At the PBEsol level, rhombohedral W₂Pd₄CdAu (R-3m, No. 166) (1 + 1 superlattice) shows a bulk modulus of 202 GPa.

According to rSCAN, Cu4Ge2TeSSe4 (Cm) (2 + 2 superlattice) has a V/N of 22 Å³/atom.

At the HSE06 level, trigonal Sr₂MgH₆ (P-3m1, No. 164) shows an a-axis lattice constant of 5.467 Å, a cell length c of 4.189 Å, a density of 3.149 g/cc, a mean NN distance of 2.081 Å and a mean interatomic distance between strontium and its 12 nearest neighbouring atoms of 2.651 Å. Measurements on it find a = 5.561, c = 4.171 Å (293 K, powder diffraction).

According to LDA, orthorhombic HfSn₂ (Cmcm, No. 63) has an electronic DOS in a window of about ±0.4 eV centered on the Fermi energy of 0.395 states/eV per atom.

According to PET-MAD-S 1.6 (machine-learned potential), cubic ScAgCuIn (F-43m, No. 216) has a V/N of 18 Å³/atom.

At the r2SCAN level, tetragonal TaNbNi₃ (P4mm, No. 99) (1 + 1 superlattice) shows a V/N of 14 Å³/atom.

According to PET-OMAD-S (machine-learned potential), orthorhombic Ti₃Nb (Pmmn, No. 59) has a V/N of 17 Å³/atom.

According to HISS, tetragonal Ca₂Pd₄SnGeSi₂ (P4mm, No. 99) (2 + 2 superlattice) has a calculated band-gap energy of 0.0 eV.

At the HSE06 level, monoclinic V₂CoIrNi₂Si₆ (Pm, No. 6) (1 + 1 superlattice) shows a V/N of 14 Å³/atom.

According to r2SCAN+rVV10, monoclinic NaLiTi₂S₄ (P2/m, No. 10) (1 + 1 superlattice) has an electronic DOS in a window of about ±0.4 eV centered on the Fermi energy of 0.523 states/eV per atom.

According to LDA, tetragonal Nb₂Co₄AlGa (P4/mmm, No. 123) (1 + 1 superlattice) has an electronic DOS in a window of about ±0.4 eV centered on the Fermi energy of 0.768 states/eV per atom, a degree of spin polarisation around EF of -2.18 % and a maximum local spin moment of 0.809 Bohr magnetons.

According to r2SCAN, monoclinic Sr₂CaMgPb₂ (P2₁/c, No. 14) (2 + 2 superlattice) has a V/N of 33 Å³/atom.

At the r2SCAN+D3(BJ) level, CdI2-type hafnium disulphide shows a direction-averaged hole mass mh (harmonic mean) of 0.785 m_0.

At the PBEsol+D3 level, tetragonal Ga₂SnBi₂ (I4/mmm, No. 139) shows a reflectivity at 589 nm of 84.06 %, a real part of the complex refractive index at 589 nm of 1.911, an extinction coefficient at 589 nm of 6.282, a real part of the complex refractive index at 193 nm of 0.349 and an extinction coefficient at 193 nm of 2.128.

At the r2SCAN level, tetragonal SiS2 (I-42d) shows a V/N of 22 Å³/atom. When it is measured, the volume is 21.34 Å³/atom (diffraction).

At the PBEsol level, tetragonal NbPd (P4/nmm, No. 129) shows a V/N of 16 Å³/atom.